Calculated properties

Task: estimate the r2SCAN+rVV10 result for radtkeite Hg3S2ICl.
Answer: theoretical lowest direct bandgap including spin-orbit interaction 1.71 eV

Task: estimate the r2SCAN result for trigonal TlPdIO6 (space group No. 149).
Answer: theoretical lowest direct bandgap including spin-orbit interaction 1.85 eV

Task: estimate the r2SCAN result for tetragonal CsTlPbF4 (space group No. 107).
Answer: theoretical lowest direct bandgap including spin-orbit interaction 2.95 eV

Task: estimate the r2SCAN+rVV10 result for SrPbHgCl6 (space group P-31c).
Answer: theoretical lowest direct bandgap including spin-orbit interaction 2.64 eV

Task: estimate the r2SCAN+rVV10 result for hexagonal BTe3O3F15 (space group No. 176).
Answer: theoretical lowest direct bandgap including spin-orbit interaction 4.98 eV

Task: estimate the r2SCAN+rVV10 result for KNa3Ag2Sb2 (space group Pm).
Answer: theoretical lowest direct bandgap including spin-orbit interaction 1.20 eV

Task: estimate the r2SCAN+rVV10 result for orthorhombic Sb2Te2Se (space group No. 62).
Answer: theoretical lowest direct bandgap including spin-orbit interaction 0.34 eV
Experiment gives Sb2Te2Se (alloy, R-3m) a band gap of 0.24 eV (300 K, infrared transmission).

Q: What does r2SCAN give for monoclinic ordered Cs0.5Rb0.5IO3 (space group No. 6)?
A: The theoretical lowest direct bandgap including spin-orbit interaction is 3.21 eV.

Task: estimate the r2SCAN+rVV10 result for Mg(IO3)2·4H2O (space group P21/c).
Answer: theoretical lowest direct bandgap including spin-orbit interaction 4.66 eV

Q: What does r2SCAN give for triclinic RbSbO(OH)4 (space group No. 2)?
A: The theoretical lowest direct bandgap including spin-orbit interaction is 4.27 eV.

Task: estimate the r2SCAN+rVV10 result for CsBiCl14 (space group P1).
Answer: theoretical lowest direct bandgap including spin-orbit interaction 2.55 eV

Q: What does r2SCAN+rVV10 give for monoclinic SbNS2F6 (space group No. 12)?
A: The theoretical lowest direct bandgap including spin-orbit interaction is 2.74 eV.

Task: estimate the r2SCAN+rVV10 result for trigonal Rb3Mg2SnCl9 (space group No. 164).
Answer: theoretical lowest direct bandgap including spin-orbit interaction 3.88 eV

Q: What does r2SCAN give for orthorhombic Na2LuWO4(PO4) (space group No. 73)?
A: The theoretical lowest direct bandgap including spin-orbit interaction is 5.20 eV.

Task: estimate the r2SCAN+rVV10 result for monoclinic TaSe2I2 (space group No. 12).
Answer: theoretical lowest direct bandgap including spin-orbit interaction 1.14 eV

Q: What does r2SCAN+rVV10 give for triclinic C18H18INOS (space group No. 2)?
A: The theoretical lowest direct bandgap including spin-orbit interaction is 1.58 eV.